DFT results

| compound | symmetry | system | method | remark | calculated energy gap [eV] | experiment |
|---|---|---|---|---|---|---|
| MgGeN2 | R3m, #160 | - | r2SCAN | - | 0.5 | MgGeN2 (Pna21): band gap 4.28 eV (film, optical transmittance) |
| WSTe | P-6m2 | - | LDA | doubtful: the gap is so narrow that the bands may be crossed or inverted | 0.0 | - |
| TiHf2Se6 | - | free-standing 2D crystal, uniaxially strained in-plane by +2%, normal to a shortest lattice vector | LDA | - | 0.0 | - |
| Sn3ZrSe8 | P-3m1, #164 | -1.5% strain applied along the [1-100] axis | PBE+D3(BJ) | doubtful: the gap is so narrow that the bands may be crossed or inverted | 0.0 | - |
| CoNiGeSi | P21 | -1.5% biaxial strain in the (010) plane | r2SCAN+rVV10 | - | 0.0 | - |
| BiZrCaKO6 | F-43m, #216 | lattice parameters set to KCaZrNbO6 values | AM05 | - | 1.8 | - |
| MgReSbBi | I4/mmm, #139 | - | PW91 | - | 0.0 | - |
| Co2RbKO3 | R-3m, #166 | lattice parameters set to KRbSn2O3 values | vdW-DF-C09 | - | 0.0 | - |
| MoHfLi2O6 | R3, #146 | -0.8% equibiaxial strain in (0001) | r2SCAN | - | 3.5 | - |
| CdCl2 | - | free-standing 2D crystal | PBE+D3 | - | 4.0 | - |
| chalcopyrite LiInSe2 | I-42d | - | r2SCAN+rVV10 | - | 2.1 | LiInSe2 (Pna21): band gap 2.85 eV |
| Nb2AsP | Imm2 | -1% uniaxial strain along [100] | TPSS | - | 0.0 | - |
| ZrSe2 | Pca2_1, #29 | 7.5 GPa | HSE06@PBE | - | 1.2 | ZrSe2 (P-3m1) at ambient pressure: band gap 1.18 eV |
| GeSiC2 | P-6m2 | at 8 GPa | PBE+D3(BJ) | - | 0.0 | - |
| AlScIn4N6 | P3m1, #156 | 20 GPa | PBEsol | - | 0.9 | - |
| ordered CaHf0.5Zr0.5O3 | P4/mmm, #123 | - | r2SCAN | - | 4.0 | - |
| PbO | - | free-standing 2D crystal | LDA | - | 2.4 | - |
| ordered PtS0.5Se1.5 | - | free-standing 2D crystal, strained +4.8% along both in-plane axes | PBE | - | 1.0 | - |
| WSe2 | - | free-standing 2D crystal | HSE06@PBE | - | 2.1 | - |
| BaSrZrNbO6 | F-43m | +1.6% biaxial strain in the (110) plane, other dimensions held | RPBE | - | 0.0 | - |
| Sn2SSe3 | P-3m1 | +1.5% biaxial strain in the (0001) plane | PBE0@PBE | - | 1.7 | - |
| wurtzite GaN | - | 5 GPa | GW (G0W0 from PBE) | - | 3.1 | GaN (2H, P63mc) at ambient pressure: band gap 3.39 eV (direct) |
| In5P2AsN2 | Cm, #8 | - | r2SCAN+D3(BJ) | - | 0.0 | - |
| AlTaO4 | I-4m2 | -3% biaxial strain in the (001) plane, other dimensions held | GW (G0W0 from PBE) | - | 4.0 | - |